Q: What does r2SCAN give for the indium aluminum oxide InAlO3 (R32)?
A: The volume is 10.5 Å³/atom.

Task: estimate the PET-OMAD-S (machine-learned potential) result for GeSi11 (P1).
Answer: volume 20.2 Å³/atom

Q: What does r2SCAN give for Na4BaSrCd2Sb4 (Pm)?
A: The volume is 30.5 Å³/atom.

Task: estimate the PBE+D3(BJ) result for ordered MoSe0.5S1.5 (Cm).
Answer: volume 17.9 Å³/atom

Task: estimate the PBE result for Cu4MnCdSn2S8 (Amm2).
Answer: volume 21.3 Å³/atom

Task: estimate the Buckingham (force field) result for the titanium oxide TiO2 (Pnma) (remark: doubtful: it relaxed to a cell whose proportions differ from the given one's by over 8%).
Answer: volume 17.2 Å³/atom
As measured, TiO2 (P42/mnm) has a volume of 10.41 Å³/atom (diffraction).

Q: What does PBE give for the gallium aluminum phosphide Ga5AlP6 (Pm)?
A: The volume is 20.9 Å³/atom.

Task: estimate the PET-OMat-S (machine-learned potential) result for HfTiGe2Si2 (F222).
Answer: volume 16.2 Å³/atom

Q: What does PBEsol give for ordered In0.5Ga0.5Bi (P-4m2)?
A: The volume is 27.3 Å³/atom.

Task: estimate the r2SCAN result for Ir4Pd4Ge3Si5 (Pm).
Answer: volume 15.0 Å³/atom

Task: estimate the r2SCAN result for the calcium beryllium arsenide CaBe2As2 (P-3m1).
Answer: volume 17.7 Å³/atom

Q: What does PET-OMAD-S+D3(BJ) (machine-learned potential) give for MoSeTe (R3m)?
A: The volume is 20.5 Å³/atom.

Q: What does SevenNet-0+D3(BJ) (machine-learned potential) give for the lanthanum yttrium zirconium oxide LaYZr2O7 (Imma)?
A: The volume is 13.9 Å³/atom.

Task: estimate the PBEsol result for ordered Ga0.5Al1.5O3 (R3).
Answer: volume 8.8 Å³/atom

Task: estimate the PBEsol+U result for cubic perovskite BaTiO3.
Answer: volume 12.8 Å³/atom
As measured, it has a volume of 12.86 Å³/atom (diffraction).

Task: estimate the PBE result for PbFCl (P6_3/mmc).
Answer: volume 21.9 Å³/atom
As measured, PbFCl (P4/nmm) has a volume of 20.31 Å³/atom (diffraction).